Benchmark for C6H8Li2O4 (P-1)

### Volume
| source | value | notes |
|---|---|---|
| r2SCAN+rVV10 | 8.67 Å³/atom | calculated |
| expt. | 9.01 Å³/atom | 120 K, diffraction |